Simulation summary

MoY2O6 (Ccce) | r2SCANh | calculated Eg: 3.36 eV
CsClF2 (R-3m) | DD-r2SCANH | calculated Eg: 8.92 eV
XeF2 (I4/mmm) | r2SCAN+rVV10 | calculated Eg: 3.50 eV
C5H8S3 (C2/c) | rVV10 | calculated Eg: 2.14 eV
Zn2CdSeTe2 (P3m1), under uniaxial strain of +1.5% in the [11-20] direction | TPSSh | calculated Eg: 0.88 eV
ZnGaInO4 (R3m) | r2SCANh | calculated Eg: 2.66 eV [lab value: ZnGaInO4 (R-3m): band gap 3.27 eV (powder, optical gap)]
CBr2Se4 (Pna2_1) | r2SCAN0 | calculated Eg: 2.94 eV
C10H2CuF12O4 (P-1), at 1 GPa | HSE06+D3(BJ) | calculated Eg: 3.76 eV
wurtzite ZnS (P6_3mc) | GW (G₀W₀@r2SCAN) | calculated Eg: 3.76 eV [lab value: band gap 3.91 eV (2H, 2 K, gap at Gamma)]
ordered Ga0.5Al0.5Te (I4/mcm) | HSE06 | calculated Eg: 0.78 eV
PbBaO2 (P4/mmm), in the BaCaO2 lattice | HSE06 | calculated Eg: 1.03 eV
Co2RhIr5Zr8 (Cm) | HISS | calculated Eg: 0.00 eV
LaGe (F-43m) | r2SCAN | calculated Eg: 0.00 eV [lab value: LaGe (Pnma): band gap 0 eV (metallic, no gap)]
Co2Ru2NbTi (Imm2), (010) biaxial strain, ε = +0.75% | r2SCAN+rVV10 | calculated Eg: 0.00 eV
Rb2TeCl4Br2 (I4/mmm) | PBEsol | calculated Eg: 2.06 eV
Ga7Ti (Fm-3m), (001) biaxial strain, ε = -1% | HSE06 | calculated Eg: 0.00 eV